Computed values

polar o-ZrO$_2$ co-doped on the cation sublattice with Ba (3.12%) and Ta (6.25%), 0 GPa, Zr$_{29}$Ta$_2$BaO$_{64}$ quasirandom supercell, single configuration; GGA-PBEsol (remark: not checked against measurements); lattice constant a 5.272 Å; lattice constant b 5.068 Å; lattice constant c 5.089 Å
polar o-Hf$_{0.5}$Zr$_{0.5}$O$_2$ with 12.5% of the cations replaced by Gd and 3.12% of the O sites left vacant as compensation, (001) growth plane, 0% biaxial strain, disorder represented by a single quasi-random Hf$_{14}$Zr$_{14}$Gd$_4$O$_{62}$ supercell; GGA-PBEsol (remark: not checked against measurements); lattice constant a 5.257 Å; lattice constant b 5.080 Å; lattice constant c 5.129 Å
rutile TiO$_2$ supercell (16 formula units) containing 1 oxygen vacancy and 2 Y substituting for Ti, energetically most favorable arrangement found, stress-free (P1), referred to the ideal rutile cell with a ≤ b; r2SCAN+rVV10 (remark: not checked against measurements; the rutile cell is partly reconstructed; the rutile cell can't hold a distortion that may lower it); lattice constant a 4.633 Å; lattice constant b 4.659 Å; lattice constant c 3.047 Å; volume per formula unit 32.84 Å³; largest deviation of a cell angle from 90° 2.9 degrees
C14 YOs$_2$; r²SCAN; lattice constant a 5.276 Å; lattice constant c 8.898 Å; vs observed: a = 5.307, c = 8.79 Å (hexagonal Laves C14, MgZn2-type, 300 K, powder XRD)
tetragonal WSi$_2$ (space group I4/mmm, tetragonal), structure type C11b, constant isotropic external pressure p = 4 GPa; r²SCAN; lattice constant a 3.192 Å; lattice constant c 7.764 Å; vs observed: WSi2 (C11, tetragonal, I4/mmm) at ambient pressure: a = 3.211, c = 7.829 Å
polar o-HfO$_2$ with 6.25% of the cations replaced by La and 1.56% of the O sites left vacant as compensation, (111) growth plane, -1% biaxial strain, disorder represented by a single quasi-random Hf$_{30}$La$_2$O$_{63}$ supercell; r²SCAN (remark: not checked against measurements); lattice constant a 5.254 Å; lattice constant b 5.040 Å; lattice constant c 5.098 Å
wurtzite AlN doped with 25% Sc on the cation sites, (0001) growth plane, 0% biaxial strain, disorder represented by a single quasi-random Al$_{36}$Sc$_{12}$N$_{48}$ supercell; GGA-PBEsol (remark: not checked against measurements); lattice constant a 3.226 Å; lattice constant c 4.989 Å
Ruddlesden–Popper (RP) compound Ca$_2$TiO$_4$, (001) epilayer with 0% biaxial strain, Pbca structure, axes follow the ideal RP unit cell, labeled so that a ≤ b; DFT-LDA (remark: not checked against measurements); lattice constant a 3.773 Å; lattice constant b 3.773 Å; lattice constant c 11.668 Å; volume per formula unit 83.04 Å³; mean bond angle at the anions that join octahedra 156.4 degrees
perovskite SrTiO$_3$/BaTiO$_3$ (110) superlattice, 1 and 1 cation planes in turn, stress-free, space group Pm, pseudocubic axes a ≤ b; GGA-PBEsol (remark: not checked against measurements); lattice constant a 3.950 Å; lattice constant b 3.950 Å; lattice constant c 3.924 Å; volume per formula unit 61.22 Å³; mean bond angle at the anions that join octahedra 173.9 degrees; largest deviation of a cell angle from 90° 0.1 degrees
wurtzite-type Al$_{0.67}$Sc$_{0.33}$N containing Ge at 6.25% of cation sites and charge-balancing cation vacancies at 2.08% of cation sites, 0 GPa, Al$_{28}$Sc$_{16}$Ge$_3$N$_{48}$ quasirandom supercell, single configuration; GGA-PBEsol (remark: not checked against measurements); lattice constant a 3.274 Å; lattice constant c 4.985 Å
rock salt Al0.67Sc0.33N with Mg on 8.33% of the cation sites and Hf on 8.33% of the cation sites, stress-free, one quasi-random Al24Sc16Hf4Mg4N48 cell; r2SCAN+rVV10 (remark: not checked against measurements); lattice constant a 4.284 Å
sphalerite-structure AlN:(Zn,Si) with 8.33 at.% Zn and 8.33 at.% Si relative to all cations, 0 GPa, Al$_{40}$Zn$_4$Si$_4$N$_{48}$ quasirandom supercell, single configuration; GGA-PBEsol (remark: not checked against measurements); lattice constant a 4.373 Å
polar Pca2₁ orthorhombic ZrO$_2$, -2% biaxial strain in the (111) plane of the film; r²SCAN (remark: not checked against measurements); lattice constant a 5.238 Å; lattice constant b 5.037 Å; lattice constant c 5.066 Å
polar orthorhombic (Pca21) HfO2 with Ca on 6.25% of the cation sites and compensating vacancies on 3.12% of the O sites, (001) film at +2% biaxial strain, one quasi-random Hf30Ca2O62 cell; GGA-PBEsol (remark: not checked against measurements); lattice constant a 5.343 Å; lattice constant b 5.122 Å; lattice constant c 5.022 Å
orthorhombic Pd$_3$Be (space group Cmcm, orthorhombic), setting with a shortest and b longest; r²SCAN; lattice constant a 2.874 Å; lattice constant b 9.542 Å; lattice constant c 7.628 Å
beryllium and silicon co-doped AlN, rocksalt phase, at 12.5% and 12.5% of the cation sites, respectively, 0 GPa, Al$_{36}$Be$_6$Si$_6$N$_{48}$ quasirandom supercell, single configuration; DFT-LDA (remark: not checked against measurements); lattice constant a 3.967 Å
wurtzite-type Al$_{0.67}$Sc$_{0.33}$N containing 4.17 at.% substitutional arsenic on an anion basis, 0 GPa, Al$_{32}$Sc$_{16}$N$_{46}$As$_2$ quasirandom supercell, single configuration; HSE (remark: not checked against measurements); lattice constant a 3.289 Å; lattice constant c 5.081 Å
TiO$_2$ in its rutile form, (100) film clamped to the lattice of IrO2, space group Pnn2, the ideal rutile cell's axes; GGA-PBEsol (remark: not checked against measurements); lattice constant a 4.543 Å; lattice constant b 4.472 Å; lattice constant c 3.154 Å; volume per formula unit 32.04 Å³
bulk rock-salt ZrN, stress tensor σ = 0; r2SCAN+rVV10 (remark: not checked against measurements); lattice constant a 4.577 Å
W-doped polar orthorhombic (Pca2_1) HfO$_2$ with W on 6.25% of the cation sites and compensating vacancies on 3.12% of the cation sites, 0 GPa, Hf$_{29}$W$_2$O$_{64}$ quasirandom supercell, single configuration; HSE (remark: not checked against measurements); lattice constant a 5.261 Å; lattice constant b 5.016 Å; lattice constant c 5.052 Å
LaAlO$_3$ perovskite, coherently strained (111) film, biaxial ε$_∥$ = +2%, R$\bar{3}$c symmetry, referred to pseudocubic axes with c ≥ b ≥ a; DFT-LDA (remark: not checked against measurements); lattice constant a 3.784 Å; lattice constant b 3.784 Å; lattice constant c 3.784 Å; volume per formula unit 54.16 Å³; mean bond angle at the anions that join octahedra 166.9 degrees; largest deviation of a cell angle from 90° 1.2 degrees
zinc blende GaN with Lu on 8.33% of the cation sites, stress-free, one quasi-random Ga44Lu4N48 cell; r²SCAN (remark: not checked against measurements); lattice constant a 4.550 Å
(Ga, Cl) co-doped rutile TiO$_2$ with 1 Ga replacing Ti and 1 Cl replacing O in 8 formula units, lowest-energy configuration in the search, zero-stress geometry, symmetry Cm, a ≤ b along the parent rutile axes; DFT-LDA (remark: not checked against measurements); lattice constant a 4.632 Å; lattice constant b 4.632 Å; lattice constant c 2.953 Å; volume per formula unit 31.63 Å³; largest deviation of a cell angle from 90° 3.2 degrees
polar o-ZrO$_2$ co-doped on the cation sublattice with Sr (3.12%) and W (3.12%), 0 GPa, Zr$_{30}$SrWO$_{64}$ quasirandom supercell, single configuration; GGA-PBEsol (remark: not checked against measurements); lattice constant a 5.269 Å; lattice constant b 5.064 Å; lattice constant c 5.087 Å
wurtzite AlN with Sc on 8.33% of the cation sites, (0001) film at -1% biaxial strain, one quasi-random Al44Sc4N48 cell; DFT-LDA (remark: not checked against measurements); lattice constant a 3.094 Å; lattice constant c 4.989 Å
Pca21-phase Hf$_{0.5}$Zr$_{0.5}$O$_2$ with aluminum on 6.25% of its cation sites, 1.56% of its O sites vacant to compensate and a further 1.56% vacant without compensation, 0 GPa, Hf$_{15}$Zr$_{15}$Al$_2$O$_{62}$ quasirandom supercell, single configuration; GGA-PBEsol (remark: not checked against measurements); lattice constant a 5.221 Å; lattice constant b 5.008 Å; lattice constant c 5.032 Å
polar o-ZrO$_2$ with 6.25% of the cations replaced by Mg and 3.12% of the O sites left vacant as compensation, (111) growth plane, 0% biaxial strain, disorder represented by a single quasi-random Zr$_{30}$Mg$_2$O$_{62}$ supercell; r2SCAN+rVV10 (remark: not checked against measurements); lattice constant a 5.235 Å; lattice constant b 5.046 Å; lattice constant c 5.101 Å
zinc blende Al0.75Sc0.25N with In on 4.17% of the cation sites, stress-free, one quasi-random Al34Sc12In2N48 cell; r²SCAN (remark: not checked against measurements); lattice constant a 4.521 Å
layered hexagonal (held flat) GaN with Mg on 16.7% of the cation sites and Nb on 8.33% of the cation sites, stress-free, one quasi-random Ga36Mg8Nb4N48 cell; r²SCAN (remark: not checked against measurements); lattice constant a 3.383 Å; lattice constant c 4.589 Å
Mg/O co-substituted B1-AlN (Mg on 2.08% of cation sites, O on 2.08% of anion sites), 0 GPa, Al$_{47}$MgN$_{47}$O quasirandom supercell, single configuration; DFT-LDA (remark: not checked against measurements); lattice constant a 4.015 Å
wurtzite Al$_{0.75}$Sc$_{0.25}$N with charge-compensating vacancies on 4.17% of cation sites and 4.17% of N sites, 0 GPa, Al$_{34}$Sc$_{12}$N$_{46}$ quasirandom supercell, single configuration; r²SCAN; lattice constant a 3.248 Å; lattice constant c 4.956 Å
wurtzite AlN with Mg on 16.7% of the cation sites and Ti on 16.7% of the cation sites, (0001) film at +1% biaxial strain, one quasi-random Al32Mg8Ti8N48 cell; DFT-LDA (remark: not checked against measurements); lattice constant a 3.200 Å; lattice constant c 4.903 Å